Computed values

At the transition-state theory on ωB97M-V//r2SCAN+rVV10 level, H2 adsorbed on non-crystalline SiO2 with 4.1 OH groups per square nanometre and Mo(=NtBu)2(NMe2) grafted onto O by dimethylamine elimination between Mo(=NtBu)2(NMe2)2 and a surface O-H group (1.45 nm² of surface per supercell) (remark: not checked against measurements; one patch of a glass that a learned potential made; the slab has a lower form) shows a log10[k_des,mol (s⁻¹)] at 150 °C of 12.6, a log10[k_des,mol (s⁻¹)] at 250 °C of 12.6, a log10[k_des,mol (s⁻¹)] at 350 °C of 12.6 and a log10[k_des,mol (s⁻¹)] at 450 °C of 12.5.
According to DD-PBE0 on HSE06 geometries, the Fe(Zn) defect in zinc oxide (charge +1, spin 5/2, about C3v symmetry, nucleus: Zn with 4 O at 1.95 to 2.04 Å, 3.24 Å from the atom with the most spin, mean of 3 alike) (remark: the isotropic part lacks core polarization) has a ⁶⁷Zn Fermi contact parameter a of 0.34 MHz and a ⁶⁷Zn dipolar hyperfine coupling T (A∥ = a_iso + 2T) of 0.19 MHz.
At the B2GP-PLYP-D3(BJ)//ωB97X-D3(BJ) level, e + BF(NH2)2 → NH2 + BF(NH2)+ + 2e (dissociative ionization, gas phase) (remark: not checked against measurements) shows a thermochemical threshold Eth(0 K) of 12.67 eV.
At the rev-vdW-DF2 level, a Cp overlayer on the (211) face of iridium (slab area 1.09 × 10⁻¹⁴ cm² per cell) shows a work function at a coverage of 0.9 per nm² of 4.72 eV, a mean net charge per adsorbate from Bader analysis, coverage 0.9 per nm² of -0.13 e, a work function at a coverage of 1.8 per nm² of 4.15 eV, a mean net charge per adsorbate from Bader analysis, coverage 1.8 per nm² of -0.20 e, a work function at a coverage of 2.7 per nm² of 3.80 eV and a mean net charge per adsorbate from Bader analysis, coverage 2.7 per nm² of -0.22 e.
According to scalar-relativistic LDA, an isolated N⁰–Ca⁰ atom pair (lowest state found, classical two-body scattering using the repulsive portion of V(R), COM collision energy) (remark: not checked against measurements) has a momentum transfer cross-section σmt at a collision energy of 100 eV of 1.98 Å².
At the HSE level, a regular Si-Si bond near the interface of SiO2 on Si(001) under 1.5% biaxial compression (1.5 Å into the Si from interface 1, at a site bonded to 1 O + 3 Si) (remark: one site in one model) shows a M_tot (spin) for charge state +2 of 0.00 Bohr magnetons and a closest Si–Si distance across the vacancy at charge +2 of 3.05 angstrom.
According to rev-vdW-DF2//r2SCAN+rVV10, the N2O/Si(100) adsorption system, bare p(2×2) substrate with buckled dimers (coverage 0.85 per nm², reacted: split into N2 (unbound) and O (on Si), 1 N-O bond opened) (remark: the same calculation in r2SCAN+rVV10 missed its lab check; other products may be lower) has an adsorption energy of the reacted state relative to the gas-phase molecule (negative if exothermic) of -4.03 eV.
At the r2SCAN+rVV10 level, 2L HfS2 with parallel AbC BcA stacking (stacking written from the bottom layer up, anion sites capitalized) (remark: not checked against measurements) shows an interlayer sliding energy measured from the AbC AbC registry of 19.83 meV per unit cell.
According to r2SCAN+rVV10, a shorted thin-film capacitor of wurtzite-structured AlN(0001) with Ti-terminated TiN(111) as top and bottom electrodes (6 cation planes thick, rock-salt TiN strained to fit the film, abrupt single-domain model, at the interface that the polarization points toward) (remark: not checked against measurements; the film reconstructed here) has a 2D density of Al(film)···Ti(electrode) close contacts of 36.0 per nm², a minimum distance between Al in the film and Ti in the electrode of 2.88 angstrom and a mean contact distance between the film's aluminum and the electrode's titanium atoms of 2.88 angstrom.
According to GGA-PBEsol, anatase TiO2 with 2 La for Ti and 1 O vacancy in 24 formula units (lowest arrangement found, stress-free, space group Pmm2, the ideal anatase cell's axes a ≤ b) (remark: the same calculation in PBEsol on the r2SCAN+rVV10 structure missed its lab check; the anatase cell is partly reconstructed) has an optical dielectric constant along the a axis of 6.49, an ε∞ along b of 6.35 and an ε∞ along c of 6.02.
According to DD-r2SCAN, the (Ge(Si)–V(N)) defect complex in β-silicon nitride (3-fold Si-coordinated N site, mean distance 1.74 Å, total magnetic moment 0 μB for q = +1 and 1 μB for q = 0, metastable configuration for q = 0) (remark: such values missed their lab check) has a photon energy of vertical emission on electron capture at charge +1, if radiative of 2.10 eV, a vertical optical transition energy for electron ionization at q = 0 of 3.85 eV, a vertical emission energy for radiative hole capture at charge state 0 of 3.10 eV and a vertical valence-band-to-defect transition energy, initial charge +1 of 4.85 eV.
At the r²SCAN level, an O atom (bonded to 1 Ga and 2 Zn; 2.35 Å from the defect) at interstitial H (charge -1; as a hydroxyl; nearest metals Ga at 2.5 Å, Ga at 2.5 Å, Zn at 2.6 Å, Zn at 2.7 Å and Ga at 3.1 Å) in amorphous Ga-Zn oxide (Ga:Zn = 2:1) (remark: not checked against measurements; a learned potential made the glass; metals trap two of the electrons, and in HSE06 such forms are almost never as stable as charge +1; includes a lasting rearrangement of the glass; without the cell's charged background, about 0.2 eV higher per unit of positive charge; with the core hole its sign may differ) shows an O 1s BE shift (initial state only) vs. mean O BE of the defect-free film of -0.29 eV and an initial-state O 1s core-level binding energy shift relative to the same atom in the defect-free structure of 0.16 eV.
At the r²SCAN level, MgRh6P4 (magnesium rhodium phosphide) (P-6m2) shows an a of 7.026 angstrom and a lattice parameter c of 3.533 angstrom. Experimentally, it has a = 7.029, c = 3.519 Å (X-ray diffraction).
According to ωB97M-V/SMD//B3LYP-D4 with 12 explicit outer waters, [Ru(CH2N4)(OH)(H2O)4]²⁺(aq) (octahedral, doublet, ligand bound by 1 ring N, protonated at ring N; ligand, in any protonation state: tetrazolate) has a total intrinsic atomic orbital (IAO) charge on the outer waters of 0.54 e.
At the B2GP-PLYP-D3(BJ)//ωB97X-D3(BJ) level, the gas-phase dissociative ionization e⁻ + Rh(acac)(C2H4)2 → Rh(C2H4)2⁺ + acac + 2 e⁻ (acac: acetylacetonato) (remark: not checked against measurements; a ground state's spin is unsure) shows a thermochemical threshold Eth(0 K) of 10.81 eV.
At the r²SCAN level, Be on C's site in 4H-SiC (P63mc) (on the 2a site with 4 Si neighbours at a mean 1.89 Å) (remark: this charge state isn't settled) shows a beryllium Bader net charge at a total defect charge of +1 of 1.33 e.
According to PBE0-D3(BJ), the gas-phase reaction Ir(hfac)(CO)2 → Ir(CF3)(CO)2 + CF3C(O)CHCO (hfac: hexafluoroacetylacetonate) (remark: the same calculation in ωB97M-V missed its lab check on main-group barriers; the saddle lies below the separated products; a bond opens before this saddle, over an unknown barrier) has an activation enthalpy of an individual reaction step at 298 K of 255.2 kJ/mol and an Eyring activation entropy at 298 K and 1 bar (single step) of 5 J/(mol K).
According to DFT-LDA, B-substituted wurtzite AlN (16.7% of all cation sites) with neighboring c-plane cation layers filled one by one (stress-free Al40B8N48 supercell, coherent polarization reversal via the layered hexagonal structure) has a ½ΔP on switching, c-axis component of 146.5 μC/cm2.
At the r2SCAN+rVV10 level, a supported Cu_6 cluster on hydroxylated α-Al2O3(0001) at a bridging-OH density of 15.3 nm⁻² (lowest-energy geometry found, no chemical reaction with the support) (remark: this method missed its lab check) shows a cluster binding energy per atom vs. separated adatoms on the surface (positive = bound) of 1.44 eV, an E_(N−1) + E1 − EN (adsorbed clusters and isolated adatom) of 2.43 eV, an energy per metal atom referenced to the bulk phase of the metal of 1.59 eV, an average binding energy per atom of the supported cluster, free-atom reference (positive = bound) of 2.54 eV, a ΔE of fission into supported clusters of size 4 and 2 of 2.35 eV and a ΔE of fission into supported clusters of size 3 and 3 of 3.25 eV.
At the transition-state theory on r2SCAN+rVV10 level, the reaction O-H* + Ru(EtCp)2 → O-Ru(EtCp)* + EtCpH (Ru(EtCp)2 = bis(ethylcyclopentadienyl)ruthenium) at a full inhibitor layer of aniline (bound by aniline + OH* → C6H6N* + H2O; 2.3 per nm²), less one molecule per cell, on hydroxylated monoclinic ZrO2(-111) with 4.5 bridging OH nm⁻² (lateral cell area 1.33 nm², under 10 Pa of gas) (remark: not checked against measurements; an unconfirmed saddle; the separated products may be too high; with estimated vibrations) shows a log10(net TOF / s⁻¹) at 150 °C, without competing reactions of -16.2, a log10(net TOF / s⁻¹) at 250 °C, without competing reactions of -13.5 and a log10(net TOF / s⁻¹) at 350 °C, without competing reactions of -11.6.
At the ωB97M-V/SMD//B3LYP-D4 level, the aqueous cleavage of the Si-N bond of Si(NH2)3-NHSiH3 (a cluster model of silicon nitride) by OH⁻ with N(CH3)4⁺ (3 further explicit waters, etchant at 1 mol/L, its parts already together, associative path) (remark: this method missed its lab check; in ωB97M-V/SMD it lies below a neighboring minimum, so is no barrier from that side) shows a ΔG‡ for H transfer via TS3 measured from the separated reactants at 25 °C of 62.5 kJ/mol and a Gibbs free energy of the fourth transition state (H transfer) relative to the separated reactants at 25 °C of 60.9 kJ/mol.
According to ωB97M-V/SMD//B3LYP-D4, the first intermediate in the aqueous cleavage of the Si-O bond of Si(OSiH3)2(CH3)-OSiH3 (a cluster model of a low-k organosilicate) by HF with acetic acid (3 further explicit waters, etchant at 1 mol/L, its parts already together, associative path; at this point: adduct) has a Wiberg index of the scissile Si–O bond to the leaving group of 0.53, an IAO net charge q(Si) of the central atom of 1.78 e, an IAO-derived partial atomic charge on the O being displaced of -1.01 e and a Si–F Wiberg index for the newly created bond of 0.37.
According to HSE06 on r2SCAN+rVV10 geometries, Ti-doped tetragonal HfO2 (P42/nmc) with 6.25% of the cation sites substituted (in-plane lattice fixed to the polar phase's (111) plane at +1% biaxial strain, most stable orientation of this phase, one Hf30Ti2O64 special quasirandom structure) (remark: not checked against measurements; the tetragonal cell is distorted, and is tetragonal only on average) has a theoretical band gap (counting any defect levels) of 5.10 eV.
According to DFT-LDA, anatase TiO2 with 1 Al for Ti and 1 P for Ti in 16 formula units (lowest arrangement found, stress-free, space group P1, the ideal anatase cell's axes a ≤ b) (remark: not checked against measurements; one mode may be slightly unstable; includes local shifts around the defects) has an avg. Ti polar shift ∥ a of 0.013 angstrom, an average polar displacement of Ti along b of 0.007 angstrom and an avg. Ti polar shift ∥ c of 0.011 angstrom.
According to RPBE, a single Co adatom on 1 ML pseudomorphic W/Mo(110) (remark: the same calculation in r2SCAN+rVV10 missed its lab check on metal adatoms; functionals disagree on its spin; the added element's arrangement is assumed) has an adatom binding energy relative to the free atom (negative = bound) of -4.272 eV.
According to r²SCAN, the (F(O)–Mg(In)) defect complex in bixbyite indium oxide (Ia-3) (charge 0, on the In site with 6 O at 2.18 Å, atom: Mg with 5 O at 2.06 to 2.14 Å and 1 F at 2.17 Å, part of the defect) has a ground-state partial charge on magnesium from Bader analysis of 1.70 e.
At the r²SCAN level, an excess Au atom in non-crystalline W2N (inserted into the largest voids, then relaxed, average over sites) (remark: this method missed its lab check; a learned potential made the glass; other atoms move most in some hops; the glass settled further at some sites; single hops understate the barrier to diffusion) shows an Em of the easiest single hop of 2.42 eV and a solution energy at the easiest hop's saddle against bulk Au of 2.76 eV.
According to r2SCAN+rVV10, a shorted capacitor of tetragonal (P4mm) PbTiO3 (001) between V(001) electrodes (16 cation planes thick, ending in TiO2 below and PbO above, bcc V strained to fit the film, abrupt single-domain model, polarized toward the top interface) (remark: not checked against measurements) has an average out-of-plane polar cation–anion displacement in the bulk of 0.41 angstrom.
At the scalar-relativistic r2SCAN level, an isolated pair of neutral Mg and Sr atoms (lowest electronic state found, spin-unrestricted) shows a mean-square total spin ⟨S²⟩ at a distance of 0.5 Å of 0.00, a mean-square total spin ⟨S²⟩ at a distance of 0.6 Å of 2.00, a mean-square total spin ⟨S²⟩ at a distance of 0.7 Å of 1.00, a mean-square total spin ⟨S²⟩ at a distance of 0.8 Å of 1.00, a mean-square total spin ⟨S²⟩ at a distance of 0.9 Å of 1.00 and a mean-square total spin ⟨S²⟩ at a distance of 1 Å of 1.00.
According to r2SCAN+rVV10, (Zn, Ti)-codoped w-AlN with Zn on 8.33% and Ti on 8.33% of cation sites ((0001) film, 0% biaxial strain, one Al40Zn4Ti4N48 SQS) has a mean atomic charge of Al from Bader analysis of 2.50 e, a mean atomic charge of Zn from Bader analysis of 1.10 e, a mean atomic charge of Ti from Bader analysis of 2.05 e and a mean atomic charge of N from Bader analysis of -2.35 e.
According to PBEsol on r2SCAN geometries, an excess Pt atom in non-crystalline Ta50Si20N30 (inserted into the largest voids, then relaxed, average over sites) (remark: the same calculation in r2SCAN missed its lab check; a learned potential made the glass; the glass settled further at some sites; single hops understate the barrier to diffusion) has an Em of the easiest single hop of 1.32 eV and a solution energy at the easiest hop's saddle against bulk Pt of 0.87 eV.
According to transition-state theory on rev-vdW-DF2//r2SCAN+rVV10, the reaction Ru(EtCp)(dmpd) → Ru(dmpd)* + EtCp* (Ru(EtCp)(dmpd) = (2,4-dimethylpentadienyl)(ethylcyclopentadienyl)ruthenium) at a full inhibitor layer of pyridine (bound by pyridine → C5H4N* + ½ H2; 4.5 per nm²) on bare TiN(100) (1.78 nm² cell, gas at 10 Pa) (remark: not checked against measurements; from a constrained structure, not a true saddle; with estimated vibrations) has a decadic logarithm of the rate coefficient in s⁻¹ for reaction out of the adsorbed state at 250 °C of -61.7.